With PET-OMAD-S (machine-learned potential), we obtain for rocksalt AgBr a mean atomic volume of 22.9 Å3/atom. In experiments on AgBr (Fm-3m), the volume is 24.04 Å³/atom (diffraction).
Calculations on SrCaCuGa (Amm2) with AM05 yield an E<sub>form</sub> of -0.19 eV per atom.
With DFT (PBEsol), we obtain for MgYPdAg (F-43m) an incompressibility of 86 GPa.
With PBEsol on HSE06 bands+SOC, we obtain for LiScPtSn (F-43m) (+2% equibiaxial strain in (001)) a one-third of the trace of the electron mobility tensor at 300 K of 26.15 cm²/(V s), a mean μ<sub>e</sub> in the strained plane at 300 K of 33.30 cm²/(V s), a μ<sub>e</sub>,⊥(300 K) along the strain-plane normal of 11.85 cm²/(V s), an isotropically averaged hole mobility (T = 300 K) of 159.8 cm²/(V s), a mean in-plane hole mobility at 300 K (plane of strain) of 158.6 cm²/(V s) and a mobility of holes along the normal to the strained plane at T = 300 K of 162.3 cm²/(V s).